formula, space group, method, result, experiment
K2Ag2PbF6, C2/m, r2SCAN + spin-orbit coupling, valence spin splitting 0.00 meV; valence spin splitting coefficient α 0.00 eV Å; conduction spin splitting 0.00 meV; conduction spin splitting coefficient α 0.00 eV Å, -
ScHfRuGa, "P4mm, tetragonal", DFT (r2SCAN), field gradient Vzz (Sc) -0.57 ×10²¹ V/m²; field gradient's asymmetry (Sc) 0.00; quadrupole coupling size (Sc) 3.03 MHz; highest NQR line (Sc) 0.649 MHz; field gradient Vzz (Hf) 4.08 ×10²¹ V/m²; field gradient's asymmetry (Hf) 0.00, -
rutile ZnF2, P42/mnm, DFT (r2SCAN), mean electron effective mass 0.46 electron masses, -
LaZrAs, P4/nmm, r2SCAN+rVV10, volume 25 Å³ per atom, -
Sr6Zn5, Immm, DFT (r2SCAN), volume 32 Å³ per atom, -
RbAuPo2, "P4/mbm, tetragonal", r2SCAN+rVV10, states at Fermi level with spin-orbit coupling 0.17 per eV per atom, -
RbKBe2Cl6, "C2/c, monoclinic", r2SCAN+rVV10, mean electron effective mass 0.48 electron masses, -
IrPd2Pt3, "C2/m, monoclinic", DFT (r2SCAN), calculated band gap with spin-orbit coupling 0.00 eV, -
Y4ScAl2, "R-3m, rhombohedral", DFT (r2SCAN), formation energy -0.2 eV per atom, -
YMgSb2, "P4/nmm, tetragonal", r2SCAN+rVV10, mean Bader basin volume (Y) 17.7 Å³; mean Bader basin volume (Mg) 7.1 Å³; mean Bader basin volume (Sb) 38.7 Å³, -
LiCaMgSiN3, "C2/m, monoclinic", hybrid DFT (HSE06), calculated least direct gap 4.63 eV; calculated band gap with spin-orbit coupling 4.20 eV, "LiCaMgSiN3 (C2/m): band gap 4.6 eV (powder, doped, UV/vis reflectance edge)"
CaLaPd5Sn2, "P4/mmm, tetragonal", DFT (r2SCAN), mean interband ε2 from 800 to 2500 nm 27, -